Computed values

BiFrBr$_6$ (space group R$\bar{3}$), (11$\bar{2}$0) in-plane biaxial strain of +1.5% by DFT-HSE06 => lattice constant c 9.747 Å, density 4.578 g/cm³, mean distance to the nearest neighbour 2.824 Å, shortest distance from Bi to its first shell of neighbours 2.661 Å, longest distance from Bi to its first shell of neighbours 2.668 Å
chalcopyrite InCuTe$_2$, under uniaxial strain of -3% in the [100] direction by DFT-r2SCAN => lattice constant c 12.63 Å, density 5.980 g/cm³, mean distance to the nearest neighbour 2.640 Å, shortest distance from Cu to its first shell of neighbours 2.580 Å, longest distance from Cu to its first shell of neighbours 2.580 Å, mean transverse strain 1.162 % [observed: unstrained InCuTe2 (chalcopyrite, I-42d): a = 6.179, c = 12.365 Å (298 K), density = 6.1 g/cm³]
KSnF3 (space group P21/m) by DFT-r2SCAN (remark: doubtful: two programs disagree under PBEsol) => lattice constant c 7.741 Å
Li$_2$TeSeO$_6$F$_2$ (space group Cm) by r2SCAN+D3(BJ) (remark: doubtful: two programs disagree under rVV10) => lattice constant c 4.621 Å
tetragonal H$_4$NBr, under uniaxial strain of +1.5% in the [100] direction by HSE06+D3 => lattice constant c 4.106 Å, density 2.403 g/cm³, mean distance to the nearest neighbour 1.253 Å, shortest distance from H to its first shell of neighbours 1.031 Å, longest distance from H to its first shell of neighbours 1.032 Å, mean transverse strain -0.410 % [observed: unstrained H4NBr (P4/nmm): a = 5.826, c = 4.136 Å (diffraction); unstrained H4NBr (solid, Pm-3m): density = 2.4482 g/cm³ (single crystal, 240 K)]
Cd$_2$Ir$_3$Zr$_2$ (space group R$\bar{3}$m), under uniaxial strain of +1.2% in the [1$\bar{1}$00] direction by DFT-r2SCAN => lattice constant c 21.69 Å, density 12.32 g/cm³, mean distance to the nearest neighbour 2.730 Å, shortest distance from Ir to its first shell of neighbours 2.673 Å, longest distance from Ir to its first shell of neighbours 3.126 Å, mean transverse strain -0.410 %
ordered In0.6Ga0.2Al0.2N (space group R3m), -3% (10-10) biaxial strain by DFT-r2SCAN => lattice constant c 40.47 Å, density 6.431 g/cm³, mean distance to the nearest neighbour 1.981 Å, shortest distance from Ga to its first shell of neighbours 1.892 Å, longest distance from Ga to its first shell of neighbours 2.048 Å, strain normal to the (10-10) plane 2.645 %
CoNiS$_2$ (space group P$\bar{4}$m2), under uniaxial strain of +1.5% in the [100] direction by rVV10 => lattice constant c 4.868 Å, density 4.510 g/cm³, mean distance to the nearest neighbour 2.230 Å, shortest distance from S to its first shell of neighbours 2.230 Å, longest distance from S to its first shell of neighbours 2.236 Å, mean transverse strain -0.535 %
AuPd$_3$ (space group I4/mmm), (100) in-plane biaxial strain of -2.25% by DFT-r2SCAN => lattice constant c 7.742 Å, density 13.91 g/cm³, mean distance to the nearest neighbour 2.733 Å, shortest distance from Au to its first shell of neighbours 2.748 Å, longest distance from Au to its first shell of neighbours 2.824 Å, strain normal to the (100) plane 3.715 %
GeP (space group P$\bar{3}$m1) by r2SCAN+rVV10 (remark: doubtful) => lattice constant c 7.586 Å
CuPS$_3$ (space group P4$_2$/mnm), 8 GPa by DFT-r2SCAN (remark: doubtful: two programs disagree under PBEsol) => lattice constant c 14.89 Å [observed: CuPS3 (P42/mnm) at ambient pressure: a = 5.256, c = 15.066 Å (X-ray diffraction)]
α-V2O5 (space group Pmmn), +3% biaxial strain in the (100) plane by DFT-r2SCAN (remark: doubtful: two programs disagree under PBEsol) => lattice constant c 4.508 Å, shortest distance from V to its first shell of neighbours 1.572 Å [observed: V2O5 (Pmmn): a = 3.545, b = 11.498, c = 4.345 Å (diffraction, on the paper's own axes)]